- HfTiO4 [Pnc2], -2.4% biaxial strain in the (001) plane: PBEsol volume 11 Å³ per atom
- Cd2CrO4 [I4/mmm], at 15 GPa: PBEsol net moment 0.3 μB per atom
- Ba₂ZrTiO₆ [Fm-3m], uniaxial strain ε = -3.6% along [001]: PBEsol density 6.359 g/cm³, mean distance to the nearest neighbour 2.143 Å, shortest distance from Ti to its first shell of neighbours 1.899 Å, longest distance from Ti to its first shell of neighbours 2.004 Å, mean transverse strain 0.917 %
- CaPd₂ZrSn₂ [R3m]: SevenNet-l3i5 (machine-learned potential) elastic constant C44 21.78 GPa, Poisson's ratio (Hill average) 0.366, longitudinal speed of sound in a polycrystal 3.996 km/s, transverse speed of sound in a polycrystal 1.835 km/s, elastic Debye temperature 214.2 K
- W2GeSi3 [Imma]: PBEsol density of states within about 0.4 eV of the Fermi level 0.173 states/eV per atom
- BaCoPtAs₂ [I-4m2]: PW91 (remark: not the ground state) density of states within about 0.2 eV of the Fermi level 0.681 states/eV per atom, spin polarisation near the Fermi level 9.07 %, largest spin moment on one atom 1.106 μB
- WZ InP: PBE elastic constant C33 119.4 GPa, elastic constant C44 25.78 GPa, Poisson's ratio (Hill average) 0.278, Vickers hardness (empirical estimate) 4.672 GPa, longitudinal speed of sound in a polycrystal 4.689 km/s, transverse speed of sound in a polycrystal 2.599 km/s [measured: InP (F-43m): Poisson's ratio = 0.292 (isotropic average of measured elastic constants), microindentation hardness = 4.1 GPa, longitudinal speed of sound = 5.13 km/s; InP (zincblende, F-43m): transverse speed of sound = 3.1 km/s (300 K)]
- Ge₃Sn₂SiN₈ [Pm], uniaxial strain ε = +2% along [100]: HSE06@PBE theoretical smallest direct gap 2.735 eV
- Cd₂SSe [P3m1], (0001)-plane biaxial strain: -1.5%: PBEsol (remark: without LO-TO splitting) top optical phonon 270 cm⁻¹
- K2ZnVO4 [Cmc21]: PBE+U volume 18 Å³ per atom
- MgCdSiGeO₆ [R3], (0001)-plane biaxial strain: +2.25%: HSE06@PBE theoretical smallest direct gap 4.150 eV
- TaMnFe₄ [P-6m2]: r2SCAN density of states within about 0.4 eV of the Fermi level 0.503 states/eV per atom, spin polarisation near the Fermi level 5.50 %, largest spin moment on one atom 3.504 μB
- Li₂Pt₅Zn₅ [Cmm2]: PET-MAD-S 1.6 (machine-learned potential) (remark: without LO-TO splitting) top optical phonon 363 cm⁻¹
- tetragonal PbTiO₃: GW (G₀W₀@LDA) theoretical smallest direct gap 4.371 eV
- tetragonal HfO₂, (001)-plane biaxial strain: -3%: PBEsol lattice constant a 3.446 Å, lattice constant c 5.210 Å, density 11.30 g/cm³, mean distance to the nearest neighbour 2.027 Å, shortest distance from O to its first shell of neighbours 2.027 Å, longest distance from O to its first shell of neighbours 2.027 Å [measured: unstrained HfO2 (phase not stated): density = 10.2 g/cm³]
- MgSnTa2O8 [Amm2], -0.5% biaxial strain in the (010) plane: PBE hole mass (harmonic mean over directions) 1.520 m_e, energy relative to the unstrained cell 0.413 meV/atom, mean in-plane stress, positive in tension -0.765 GPa
- In₂Ga₂Sb₃As [R3m]: PET-OMat-S (machine-learned potential) bulk modulus 42 GPa
- Ga2AlSb3 [Pm], +1% uniaxial strain along [001]: r2SCAN lattice constant a 7.514 Å, lattice constant b 4.346 Å, lattice constant c 10.76 Å, density 5.027 g/cm³, mean distance to the nearest neighbour 2.664 Å, shortest distance from Sb to its first shell of neighbours 2.661 Å
- SrMnSbF [P4/nmm], (001)-plane biaxial strain: +0.75%: PET-OMat-S (machine-learned potential) (remark: doubtful: it relaxed to a cell whose proportions differ from the given one's by over 8%) volume 24 Å³ per atom
- LiBa₂ReO₆ [Fm-3m], in the LiSr₂ReO₆ lattice: PBEsol shear modulus (Hill average) 69.05 GPa, Young's modulus (Hill average) 179.4 GPa, elastic constant C11 216.1 GPa, elastic constant C12 115.6 GPa, elastic constant C44 85.41 GPa
- ZnHfF₆ [Fm-3m]: PBEsol mean electron mass 0.58 electron masses
- HfGeO₄ [P-4m2]: LAK (remark: doubtful: it includes the strain energy of another functional's geometry) energy of formation -2.7 eV per atom
- HfNbCN [P3m1]: PBE+SOC density of states within about 0.2 eV of the Fermi level 0.172 states/eV per atom, mean Fermi velocity 4.679 10⁵ m/s
- SnSi₂O₆ [C222]: LDA volume 16 Å³ per atom